compound & space group & system & functional & remark & result & experimental value \\
\hline
tetragonal RhCo & P4/mmm & - & LDA & doubtful: a missing or small moment may come from starting with too little spin, or none & density of states N(E) averaged over approximately E$_{F}$ ± 0.4 eV 1.753 states/eV per atom & - \\
tetragonal MgHg$_{4}$S$_{5}$ & I-4 & - & r2SCAN & - & calculated direct band gap 0.565 eV & - \\
orthorhombic Y$_{3}$TaO$_{7}$ & C222$_{1}$ & +2% [010] uniaxial strain, lateral dimensions fixed & HSE06@PBE & - & calculated direct band gap 5.660 eV & - \\
cubic trinickel aluminide & Fm-3m & - & LDA & - & volume per atom 11 Å³ per atom & - \\
hexagonal ReMo$_{3}$S$_{8}$ & P-6m2 & - & SCAN & - & density of states N(E) averaged over approximately E$_{F}$ ± 0.4 eV 0.238 states/eV per atom & - \\
rhombohedral BVSi$_{2}$ & R3m & - & PBEsol & - & density of states N(E) averaged over approximately E$_{F}$ ± 0.2 eV 0.454 states/eV per atom; mean Fermi speed 4.615 10⁵ m/s & - \\
HfTiSi2 & Pmmm & - & PBEsol & - & volume per atom 16 Å³ per atom & - \\
rutile germanium dioxide & P4$_{2}$/mnm & - & LDA & - & unit-cell edge length a 4.384 Å; cell length c 2.872 Å; density 6.296 g/cm³; average nearest-neighbor distance 1.874 Å & a = 4.396, c = 2.863 Å (tetragonal), density 6.229 g/cm³ (tetragonal) \\
wurtzite CdTe & P63mc & - & PBE & - & calculated direct band gap 0.606 eV & CdTe (P63mc): band gap 1.47 eV (film, UV-Vis absorption) \\
rhombohedral Zn$_{2}$SnGeO$_{6}$ & R3 & biaxial ε$_{∥}$ = +0.8%, (0001) plane & vdW-DF-cx & doubtful & hole eff. mass (directional harmonic avg.) 2.807 m_0 & - \\
rock-salt tin telluride & - & - & r2SCAN & - & bulk modulus B$_{0}$ 44 GPa & bulk modulus 42 GPa (NaCl type, mean cation polyhedral modulus, equals crystal's by symmetry) \\
cubic Ba$_{2}$TiSnO$_{6}$ & Fm-3m & under an applied pressure of 6 GPa & MACE-MPA-0 (machine-learned potential) & - & volume per atom 13 Å³ per atom & - \\
orthorhombic VNBr & Cmmm & - & PET-OMat-S (machine-learned potential) & without LO-TO splitting & highest-frequency Γ mode without LO–TO splitting 706 cm^-1 & - \\
VGe$_{2}$As & - & sheet, biaxially strained in plane by +1% & PBE & doubtful & work function φ 4.4 eV & - \\
hcp zinc & - & - & LDA & - & volume per atom 14 Å³ per atom & volume 15.21 Å³/atom (diffraction) \\
diamond (carbon) & - & - & optB88-vdW & - & v$_{L}$ (polycrystal) 17.81 km s⁻¹; polycrystalline transverse sound velocity 12.12 km s⁻¹; Debye temperature (elastic) 2183 K & longitudinal speed of sound 18000 m/s, or 18 km/s (diamond, average value), transverse speed of sound 12.8 km/s (diamond), Debye temperature 2230 K (diamond, low-temperature value) \\